Calculated properties

crystal; space group; system; measured; method; remark; result
MoW3GeSi7; Amm2; Hf-on-W substitution (HfW) (next to 10 Si), 1 in 6; -; PET-OMat-S (machine-learned potential); -; substitution energy 0.32 eV
Hg4ZnTe5; I-4m2; (100) surface, 9.3 Å film; -; DFT (LDA); -; ionization energy 5.17 eV
GaCsS2-mC16; C2/c; (001) surface plane, 11.0 Å film; -; DFT-r2SCAN; -; "mean distance to the nearest neighbour 2.562 Å; distance between the film's outermost nuclei 9.896 Å; shortest distance between two atoms 2.093 Å"
PtNiSi; I-4m2; (100) surface, 5.8 Å film; -; DFT-PBE; doubtful: it includes the strain energy of another functional's geometry; surface energy 1.47 J/m2
V2CoSe4; C2/m; -; -; DFT-r2SCAN; -; density of states within about 0.2 eV of the Fermi level 0.622 states/eV per atom
InScN2; Pmm2; neutral missing N atom (VN) (site 2 of 6), 24-atom cell; -; DFT-r2SCAN; -; "mean outward shift of the defect site's first shell of neighbours 0.046 Å; largest shift of a host atom 0.120 Å"
lanthanum lutetium oxide (LaLuO3); P3m1; (11-20) surface plane, 7.5 Å film; LaLuO3 (Pnma): optical gap 5.6 eV (at an unstated temperature, on a single crystal); PBE+D3(BJ); -; calculated band gap 2.82 eV
zinc-blende ZnSe; -; (110) surface plane, 10.0 Å film; ionisation energy 6.82 eV ((110) face, photothreshold); TPSS; -; ionization energy 5.70 eV
PbSiGe2; P3m1; (11-20) surface plane, 6.2 Å film; -; DFT-PBEsol; -; work function 4.52 eV
H2MnO2; C2/m; neutral missing H atom (VH), 30-atom cell; -; HSEsol; doubtful; calculated widest gap near the Fermi level 1.928 eV
tungsten monocarbide (WC); -; thin (11-20)-oriented layer, about 9 Å thick, with As for the outermost C; -; DFT-r2SCAN; -; work function 5.02 eV
In3AlN4; Pm-3m; -; -; DFT-r2SCAN; doubtful: it includes the strain energy of another functional's geometry; energy of mixing from AlN and InN in the Fm-3m structure 208.9 meV/atom